Simulation summary

Crystal; Symmetry; Theory; Result; observed
La3Si2O8F; C2/c; DFT-r2SCAN; "mean net atomic charge of La from Bader analysis 2.27 e; mean net atomic charge of Si from Bader analysis 3.30 e; mean net atomic charge of O from Bader analysis -1.57 e; mean net atomic charge of F from Bader analysis -0.83 e"; -
AlO6Sr2Zr; Fm-3m, no. 225; DFT-r2SCAN; formation energy -3.20 eV atom⁻¹; -
AgBaSi; Immm, no. 71; DFT-r2SCAN; "imaginary part of the interband dielectric function at 3 eV 6.4; imaginary part of the interband dielectric function at 5 eV 6.5"; -
IrNa4O6Sb; C2, no. 5; DFT-r2SCAN; "per-atom electron population of the occupied Ir(5d) states 7.2; band center ε_5d − E_VBM of occupied Ir states -2.06 eV; per-atom electron population of the occupied Sb(5s) states 0.8; band center ε_5s − E_VBM of occupied Sb states -9.11 eV; per-atom electron population of the occupied Sb(5p) states 1.1; band center ε_5p − E_VBM of occupied Sb states -6.13 eV"; -
LaHfNi4Al2; P-6m2; DFT-r2SCAN; formation energy -0.53 eV atom⁻¹; -
Fe3Ti; Cmcm, no. 63; DFT-r2SCAN; "Ti 3d partial density of states at the Fermi level per eV per Ti atom 0.41; Fe 3d partial density of states at the Fermi level per eV per Fe atom 0.54"; -
Ge2Pd2Sr; I4/mmm, no. 139; DFT-r2SCAN; "reflection dip wavelength λ_dip 480 nm; R_min at the reflectivity dip 32 %"; -
AlSn3Zr2; Amm2, no. 38; DFT-r2SCAN; "absorption cross section per unit volume of a small sphere in water from 400 to 700 nm 9.7 μm²/μm³; absorption cross section per unit volume of a small sphere in water from 700 to 1350 nm 4.4 μm²/μm³"; -
MnRhZr2; Fm-3m, no. 225; DFT-r2SCAN; magnetic moment per atom 0.56 Bohr magnetons per atom; -
La2ScSn; P4/mmm, no. 123; DFT-r2SCAN; "CIE L* 79; color coordinate a* -1; CIELAB yellow-blue coordinate b* 9; C* (CIELAB color) 10"; -
Bi3Rb3S8Zr; R-3m, no. 166; r2SCAN+rVV10; mean atomic volume 29.1 Å^3/atom; -
AuGa2LaZn; I-4m2, no. 119; DFT-r2SCAN; interband ε_2 averaged over 800–2500 nm 23; -
CuGe4Zr2; Cmcm, no. 63; DFT-r2SCAN; "nearest-neighbour Cu–Ge distance 2.45 Å; minimum Ge–Ge interatomic distance 2.59 Å; nearest-neighbour Zr–Ge distance 2.77 Å"; -
AgCaO2; C2/m, no. 12; DFT-r2SCAN; "main component V_zz of the EFG tensor at Ca -3.27 ×10²¹ V/m²; asymmetry parameter of the electric field gradient at Ca 0.27; Ca quadrupolar coupling magnitude 3.23 MHz; position of the highest-frequency peak in the calcium NQR spectrum 0.687 MHz"; -
C10H12O3; P-1, no. 2; r2SCAN+rVV10; "energy above the convex hull 156 meV atom⁻¹; cohesive energy 4.85 eV atom⁻¹; ρ 1.37 g/cm³"; -
BaCuGe; P-6m2, no. 187; DFT-r2SCAN; mean atomic volume 26.0 Å^3/atom; -
CrO6Rh2; P4_2/mnm, no. 136; DFT-r2SCAN; "reflectivity (450 nm) 33 %; reflectivity (550 nm) 26 %; reflectivity (633 nm) 21 %; reflectivity (650 nm) 20 %"; -
NaPO3; Pnma; DFT-r2SCAN; mean atomic volume 13.3 Å^3/atom; volume = 13.46 Å³/atom (diffraction)
Na4CrSbO6; C2; r2SCAN+U; "energy above the convex hull 0.0 meV atom⁻¹; ρ 4.46 g/cm³; formation energy with SOC -2.027 eV atom⁻¹"; -
CsNiPO4·6H2O; F-43m, no. 216; r2SCAN+U; "per-atom electron population of the occupied P(3p) states 1.1; band center ε_3p − E_VBM of occupied P states -4.40 eV; per-atom electron population of the occupied O(2p) states 5.1; band center ε_2p − E_VBM of occupied O states -3.11 eV"; -
Au2CuMg; Fm-3m, no. 225; DFT-r2SCAN; "elastic stiffness C11 121 GPa; elastic stiffness C12 120 GPa; elastic stiffness C44 62.6 GPa"; -
Ag2Cs2S4Th; C2/m, no. 12; r2SCAN+rVV10 shifted to the HSE06 gap; "computed offset of the absorption onset above the band gap 0.53 eV; direct absorption onset at α = 10 μm⁻¹ 3.78 eV; 589 nm absorption coefficient due to k-conserving transitions 0.00 per μm; limiting efficiency of a 0.5-micrometre-thick solar cell based on the direct absorption spectrum 4.8 %"; -
Na2MnU2(C2O4)6·4H2O; P-1, no. 2; r2SCAN+U; "Pugh's ratio B/G 2.33; P-wave velocity V_P 4.55 km s⁻¹; transverse sound velocity 2.37 km s⁻¹; mean sound speed 2.66 km s⁻¹; θ_D 354 K; glass limit of κ_lat 1.0 W/m·K"; -
Bi2O11Te4; P2_1/c, no. 14; DFT-r2SCAN; "per-atom electron population of the occupied Te(5p) states 1.9; band center ε_5p − E_VBM of occupied Te states -4.21 eV; per-atom electron population of the occupied O(2p) states 5.0; band center ε_2p − E_VBM of occupied O states -2.70 eV"; -